Computed values

formula & symmetry & method & static k value & experiment \\
\hline
BaSi2O5 & Pnma & r2SCAN0 & 7 & static permittivity = 6.7 (polycrystal, 92% dense, Hakki-Coleman resonator) \\